crystal & space group & case & functional & remark & result & lab value \\
\hline
B2 FeAl & - & platinum at the iron position (Pt_Fe), 25% Pt-doped & AM05+SOC & doubtful: the result may owe much to the strain of another method's geometry & density of electronic states g(E) within roughly 0.4 eV on either side of the Fermi level 0.925 states/eV per atom; total spin moment m_s of the cell 1.294 μ_B; largest single-site spin moment (m_max) 0.484 μ_B & - \\
hexagonal MnPd3 & No. 194 & neutral palladium antisite on the manganese site (Pd_Mn), 24-site supercell & DFT-PBEsol & - & density of electronic states g(E) within roughly 0.4 eV on either side of the Fermi level 1.131 states/eV per atom; electron spin polarization in an energy window around E_F 10.17 %; total spin moment m_s of the cell 24.74 μ_B; largest single-site spin moment (m_max) 3.961 μ_B & - \\
orthorhombic MgHg4STe4 & No. 44 & (010) face, 9.1 Å thick film & DFT-HSE06 & - & computed direct gap E_g,dir 1.486 eV & - \\
orthorhombic Pd8Ga2Ge & No. 71 & (001) face, 11.4 Å thick film & DFT-HSE06 & - & computed E_g 0.0 eV & - \\
tetragonal ScAuAg & No. 107 & (110) face, 12.4 Å thick film & r²SCAN+SOC & doubtful: it includes the strain energy of another functional's geometry & surface energy per unit area 1.2 J/m2 & - \\
monoclinic CsZnBr3 & No. 12 & - & DFT-r2SCAN & - & computed direct gap E_g,dir 4.356 eV & - \\
β-WP2 & - & aluminum at the tungsten position (Al_W), substitution level 1/12 & PET-OMat-S (machine-learned potential) & - & substitution energy E_sub 1.6 eV & - \\
hexagonal PtAs & No. 194 & (10-10) face, 6.7 Å thick film & DFT-PBEsol & - & density of electronic states g(E) within roughly 0.2 eV on either side of the Fermi level 0.606 states/eV per atom & - \\
hexagonal GdPdAl & - & (10-10) face, 6.2 Å thick film & DFT-PBEsol & - & ⟨d_NN⟩ 2.684 Å; slab thickness between the outermost nuclei 4.838 Å; closest atom–atom distance 2.586 Å & - \\
cubic Rh2NiSn & No. 225 & - & DFT-r2SCAN & - & density of electronic states g(E) within roughly 0.2 eV on either side of the Fermi level 1.188 states/eV per atom; mean carrier speed at the Fermi energy 1.828 10⁵ m/s; electron spin polarization in an energy window around E_F -84.12 %; largest single-site spin moment (m_max) 0.859 μ_B & - \\
orthorhombic Ag5Sn & No. 65 & - & DFT-PBEsol & - & min. optical phonon freq. at Γ (imag. as negative) 81.71 1/cm & - \\
monoclinic Cs4CdZnPb2 & No. 12 & mercury at the zinc position (Hg_Zn), substitution level 1/4 & DFT-HSE06 & - & substitution energy E_sub -0.4 eV & - \\
monoclinic BaSrAg4Sn2S4Se4 & No. 3 & - & SCAN+rVV10 & - & electron effective mass 0.25 m₀ & - \\
stannite-type Cu2CdSnTe4 & - & iodine at the tellurium position (I_Te), substitution level 1/16 & DFT (LDA) & doubtful: it includes the strain energy of another functional's geometry & substitution energy E_sub 0.0 eV & - \\
hexagonal HfNbN2 & No. 187 & boron at the nitrogen position (B_N) (next to 3 Hf and 3 Nb), substitution level 1/24 & PET-MAD-S 1.6 (machine-learned potential) & - & substitution energy E_sub 2.2 eV & - \\
ScCr2Te4 & C2/m & - & PBEsol+SOC & - & density of electronic states g(E) within roughly 0.2 eV on either side of the Fermi level 0.543 states/eV per atom; largest single-site spin moment (m_max) 3.177 μ_B; maximum absolute local orbital moment 0.026 μ_B & - \\
AlB2-type YSi2 & - & (10-11) face, 13.1 Å thick film & DFT-PBEsol & - & work function 4.1 eV & YSi2 (phase not stated): work function = 3.48 eV (thermionic emission) \\
ZrTi2AgN & P4/mmm & Hf substituting for Zr, 25% Hf & r²SCAN+SOC & - & density of electronic states g(E) within roughly 0.4 eV on either side of the Fermi level 0.727 states/eV per atom & - \\
tetragonal Ni2CuAl & No. 139 & (100) face, 3.7 Å thick film & mBEEF & doubtful: it includes the strain energy of another functional's geometry & surface energy per unit area 2.1 J/m2 & - \\
tetragonal CdAs2 & No. 98 & manganese at the cadmium position (Mn_Cd), substitution level 1/16 & SevenNet-l3i5+D3(BJ) (machine-learned potential) & - & substitution energy E_sub 0.6 eV & - \\
orthorhombic Ga2AlN3 & No. 20 & (110) face, 8.5 Å thick film & DFT-HSE06 & - & computed E_g 0.7 eV & Ga2AlN3 (alloy, P63mc): band gap = 4.09 eV (film, photoluminescence peak) \\
AgSn5 & Fmmm & - & DFT (LDA) & - & density of electronic states g(E) within roughly 0.4 eV on either side of the Fermi level 0.444 states/eV per atom & - \\
trigonal UBi2O6 & No. 164 & (11-20) face, 3.9 Å thick film & HSEsol & - & computed E_g 3.8 eV & - \\
tetragonal MgV2Ga4 & No. 139 & zirconium at the vanadium position (Zr_V), substitution level 1/8 & PET-OMat-S (machine-learned potential) & - & substitution energy E_sub -0.3 eV & - \\
orthorhombic ScNiZn4 & No. 51 & manganese at the scandium position (Mn_Sc), substitution level 1/4 & WC & - & density of electronic states g(E) within roughly 0.4 eV on either side of the Fermi level 0.481 states/eV per atom; electron spin polarization in an energy window around E_F -6.18 %; total spin moment m_s of the cell 3.782 μ_B; largest single-site spin moment (m_max) 3.983 μ_B & - \\
rhombohedral YGaSe2 & No. 166 & - & BEEF-vdW & doubtful: it includes the strain energy of another functional's geometry & heat of formation -1.3 eV per atom & - \\
CsMgTlTe2 & C2/m & - & PET-MAD-S 1.6+D3(BJ) (machine-learned potential) & without LO-TO splitting & highest phonon wavenumber at q = 0 (without LO–TO splitting) 265 1/cm & - \\
cubic ScRhCu4 & No. 216 & neutral scandium antisite on the rhodium site (Sc_Rh), 24-site supercell & DFT-PBEsol & - & density of electronic states g(E) within roughly 0.4 eV on either side of the Fermi level 0.626 states/eV per atom & - \\
rhombohedral NaGdSe2 & No. 166 & - & DFT (LDA) & - & largest single-site spin moment (m_max) 6.903 μ_B & - \\
monoclinic Rb2Na2Cd2TeSe3 & No. 6 & - & DFT-PBEsol & - & hole effective mass (harmonic mean over directions) 0.471 m₀; G_VRH 5.69 GPa; E_VRH 15.38 GPa; maximum phonon frequency at Γ (simulation cell) 218.4 1/cm; ΔE_mix vs. P2/m RbNaCdTe2 and P2/m RbNaCdSe2 4.403 meV per atom; Poisson's ratio (Voigt–Reuss–Hill average) 0.350 & - \\
orthorhombic AuAg & No. 51 & (001) face, 10.0 Å thick film & rev-vdW-DF2 & doubtful & work function 5.2 eV & - \\
monoclinic Zr2Ti3NbN6 & No. 6 & neutral zirconium vacancy (V_Zr) (site 2 of 2), relative to the pure elements, supercell of 24 atoms & PET-OMat-S (machine-learned potential) & - & energy of formation 3.1 eV & - \\